DFT results

According to HSE06, CsCuZrCl6 (R3m) has a theoretical minimum vertical gap between the valence and conduction bands of 3.26 eV.
When Mg4Nb2O9 (P-3c1) is measured, the formation enthalpy is -4424 kJ/mol (powder, DSC heat of reaction of MgO with Nb2O5). According to r²SCAN, corundum-type Mg4Nb2O9 has a formation enthalpy of -3.00 eV atom⁻¹.
At the r²SCAN+rVV10 level, potassium hexachloromolybdate(IV) (K2MoCl6) (I4/mmm) shows a highest magnetic moment on any atom of 1.33 μ_B and a magnetization of 0.00 T.
According to HSE06, LuBiS3 (R3c) has a theoretical minimum vertical gap between the valence and conduction bands of 2.66 eV.